[r2SCAN+rVV10] PbS in Cmcm, no. 63, under an applied pressure of 4 GPa (remark: doubtful): extinction coefficient at 589 nm = 0.776
[PBEsol] Pd4Co4Si3Ge in I4mm: DOS within ~0.4 eV of EF = 0.911 states/eV per atom, GH = 67.82 GPa, VRH Young's modulus = 183.5 GPa, C11 = 328.2 GPa, C12 = 101.8 GPa, C13 = 175.0 GPa
[HSEsol] GaAl2Ir3Sr3Ba3 in Cm, no. 8, +1.6% [010] uniaxial strain: DOS within ~0.4 eV of EF = 0.658 states/eV per atom, strain energy per atom = 1.144 meV atom⁻¹, stress along the uniaxial loading direction (positive for tension) = 0.531 GPa
[PBEsol+SOC] ReMoSe4 in P-6m2, no. 187 (remark: doubtful: the run may have ended in a false, metastable or unconverged electronic or spin state): net magnetic moment μ = 0.1 μB/atom
[HSE06] NiCu3Ti12 in I4/mmm, no. 139: DOS within ~0.4 eV of EF = 0.692 states/eV per atom
[r²SCAN] ZrNa2Cs2Se4 in C222, no. 21: enthalpy of formation = -1.5 eV/atom
[PET-OMat-S (machine-learned potential)] Cu2ZnSnS4 in C2: atomic volume = 20 Å3/atom [experiment: Cu2ZnSnS4 (I-4): volume = 20.02 Å³/atom (293 K, diffraction)]
[HLE17] CoLa in P63/mmc, no. 194, -1% equibiaxial strain in (0001) (remark: doubtful): net magnetic moment μ = 0.1 μB/atom
[HSE06] Sn2PbSrO6 in P42/mcm, no. 132: ρ = 7.817 g/cm^3, average nearest-neighbor distance = 2.166 Å, unit-cell parameter a = 5.690 Å, unit-cell parameter c = 8.244 Å
[LDA] ordered Cd0.5Mg0.5Se0.5Te0.5 in Pmn21, no. 31: directional harmonic mean hole mass ⟨1/mh*⟩⁻¹ = 0.493 m_0
[rVV10] C8H4Cl2N2 in C2/c, no. 15, under an applied pressure of 1 GPa: average electron effective mass = 3.15 m_0
[PBEsol] Al2Ni3PtHf2 in P3m1, no. 156: computed band gap Eg = 0.0 eV